## ordered In0.75Ga0.25Se [R3m, no. 160], +1.5% biaxial strain in the (0001) plane
HISS results
calculated Eg (direct): 1.124 eV

## SnBr2 (tin dibromide) [C2/m, no. 12], at 4 GPa
rVV10 results
calculated Eg (direct): 1.610 eV
observed: SnBr2 (Pnma) at ambient pressure: band gap 3.4 eV (powder, 300 K, diffuse reflectance)

## WN2 [Fd-3m]
r2SCAN meta-GGA results
calculated Eg (direct): 0.969 eV

## Be2CuGaS4 [I-42m, no. 121]
GW (G0W0@PBEsol) results
calculated Eg (direct): 3.393 eV

## CdCsF6Sc [P312, no. 149]
r2SCAN+SOC results
calculated Eg (direct): 5.978 eV

## FrLi3S2 [P-3m1, no. 164]
DFT (PBEsol) results
calculated Eg (direct): 2.706 eV

## K4NiP2S8 [P-1, no. 2]
DFT-LDA results
calculated Eg (direct): 1.075 eV

## ordered Cs0.5K0.5Cl [R-3m, no. 166], on the lattice of CsAgCl2
HSE06 hybrid DFT results
calculated Eg (direct): 4.185 eV

## CsBr (caesium bromide) [P63/mmc, no. 194], started as wurtzite
HSE06 hybrid DFT results
calculated Eg (direct): 5.060 eV
observed: CsBr (CsCl type, Pm-3m): band gap 7.3 eV (mostly low-temperature values)

## BaSi2 [P4332], +0.5% uniaxial strain along [001]
evGW0@r2SCAN results
remark: doubtful
calculated Eg (direct): 0.318 eV
observed: BaSi2 (Pnma): smallest direct gap 1.39 eV (film, 500 nm, 295 K, direct absorption edge from photocurrent spectrum)

## IrSbS [P213], on the lattice of CoSbS
HSE06 hybrid DFT results
calculated Eg (direct): 2.377 eV

## MnSiO3 (manganese(II) metasilicate) [R-3, no. 148]
r2SCAN+rVV10 results
calculated Eg (direct): 3.582 eV

## BiSF [P3m1]
r2SCAN+D3(BJ) results
calculated Eg (direct): 1.877 eV

## zincblende zinc telluride, +3% shear strain between [001] and [110]
DD-RSH-CAM results
calculated Eg (direct): 2.302 eV
observed: unstrained ZnTe (F-43m): band gap 2.26 eV

## ordered Zn0.25Cd0.75Te [R3m, no. 160]
HSE06 hybrid DFT results
calculated Eg (direct): 1.569 eV

## P (elemental phosphorus) [Amm2, no. 38], +2% biaxial strain in the (001) plane, other dimensions held
HSE06+D3(BJ) results
calculated Eg (direct): 1.752 eV
observed: unstrained P (black phosphorus (orthorhombic), Cmce): band gap 0.33 eV (4.4 K, scanning tunneling spectroscopy)